DFT results

At the hybrid DFT (HSE06) level, Ga₂Se₂Te [I4₁md] (-1% biaxial strain parallel to (100)) shows a volume per atom of 29 Å³/atom. As measured, unstrained Ga2Se2Te (I41md) has a volume of 28.26 Å³/atom (diffraction).

At the PET-MAD-S 1.6 (machine-learned potential) level, BaAg₂GeSe₃S [Cm] (-1.5% biaxial strain parallel to (010)) shows a volume per atom of 26 Å³/atom.

At the hybrid DFT (HSE06) level, Mn₆NiBi₂ [P6̄2m] (-2% biaxial strain parallel to (101̄0)) shows a volume per atom of 20 Å³/atom.

According to hybrid DFT (HSE06), HgCd₃S₂Se₂ [R3m] has a volume per atom of 27 Å³/atom.

According to DFT (r2SCAN), BaCdPF [P4/nmm] has a volume per atom of 22 Å³/atom.

At the r2SCAN+rVV10 level, Sr₂CoGe [R3m] (uniaxial strain ε = -1% along [0001]) shows a volume per atom of 30 Å³/atom.

According to PET-MAD-S 1.6 (machine-learned potential), BeSe₂ [C2/m] (pressure: 2 GPa) (remark: doubtful) has a volume per atom of 18 Å³/atom.

According to hybrid DFT (HSE06), K₃AlF₆ (potassium hexafluoroaluminate) [I4/m] has a volume per atom of 16 Å³/atom.